Computed values

- PuCo3 (R-3m): LDA (remark: doubtful) calculated band gap 0.00 eV
- ZrW3S5Te3 (P3m1): r²SCAN+D3(BJ) calculated band gap 0.00 eV
- cubic LiPd2Sc (No. 225): HSE06 calculated band gap 0.00 eV
- orthorhombic C4FeO4 (No. 72), +2% strain applied along the [100] axis: vdW-DF-cx calculated band gap 2.13 eV
- Na2AlFeO4 (P2/m): HSE06 calculated band gap 3.43 eV
- HfZrVTe6 (Cm), spins alternating (110) planes: HSE06+D3(BJ) calculated band gap 0.00 eV
- orthorhombic NiOZr3 (No. 63): PBEsol calculated band gap 0.00 eV
- orthorhombic As4BIn3 (No. 44): PBEsol calculated band gap 0.00 eV
- cubic BiP3Pu4 (No. 221): HSE06 calculated band gap 0.00 eV
- LiScRhSb (F-43m): r²SCAN+rVV10 calculated band gap 1.02 eV
- orthorhombic AuBa2CoN2 (No. 47), keeping the Ba2CoCuN2 lattice: HSE06 calculated band gap 0.00 eV
- ordered WSSe0.5Te0.5, freestanding sheet: HSEsol calculated band gap 1.86 eV
- orthorhombic N4Ti3 (No. 62), keeping the Zr3N4 lattice: PBEsol (remark: doubtful: a control may not isolate what it is meant to, or may not be quite as described) calculated band gap 0.69 eV [experiment: unstrained N4Ti3 (phase not stated): optical gap = 0.93 eV]
- orthorhombic C4H12Si (No. 62): HSE06+D3(BJ) calculated band gap 7.21 eV
- tetragonal AlSnTa4 (No. 97): vdW-DF3-opt2 calculated band gap 0.00 eV
- triclinic BiFeO6Tl2 (No. 1), 120° magnetic spiral: HSE06 calculated band gap 1.72 eV
- β-Fe2O3: r2SCAN calculated band gap 0.39 eV [experiment: band gap = 1.9 eV (β)]
- GaB3N2P2, sheet: LAK calculated band gap 2.03 eV
- Cd2GeO4 (Pbam), on the lattice of Cd2SnO4: PBEsol (remark: doubtful: the gap is so narrow that the bands may be crossed or inverted) calculated band gap 0.10 eV [experiment: unstrained Cd2GeO4 (amorphous): optical gap = 3.4 eV]
- monoclinic B3MoV (No. 12): HSE06 calculated band gap 0.00 eV
- triclinic C8H8N18O8 (No. 2), +2% equibiaxial strain in (001), other strain components zero: LDA calculated band gap 1.70 eV
- tetragonal La2MoO6 (No. 121), 3 GPa: HSE06 calculated band gap 4.90 eV [experiment: La2MoO6 (I-42m) at ambient pressure: band gap = 3.65 eV (powder, absorption edge from reflection spectrum)]
- monoclinic Ge2MnNiSr (No. 5): HSE06 calculated band gap 0.00 eV
- WTeO6 (P-3): r2SCAN calculated band gap 2.10 eV
- triclinic C4H6O2S2 (No. 2): HSE06+D3(BJ) calculated band gap 3.74 eV
- CdAg4As2 (R-3m), on the lattice of MgAg4As2: vdW-DF-cx calculated band gap 0.00 eV
- HfSnS4 (P2/m): rVV10 calculated band gap 0.00 eV
- triclinic C18H16N2O4 (No. 2), 1.5 GPa: HISS calculated band gap 3.65 eV
- orthorhombic NbTa6W5 (No. 71), -1% equibiaxial strain in (001): HISS calculated band gap 0.00 eV
- orthorhombic InScTe3 (No. 36), -4.5% strain applied along the [100] axis: r²SCAN+D3(BJ) calculated band gap 0.46 eV
- tetragonal Ta4Ti3W (No. 123): PBEsol+DMFT calculated band gap 0.00 eV
- orthorhombic MnNi5Pt2 (No. 65), keeping the MnFe2Ni5 lattice: LDA (VWN) calculated band gap 0.00 eV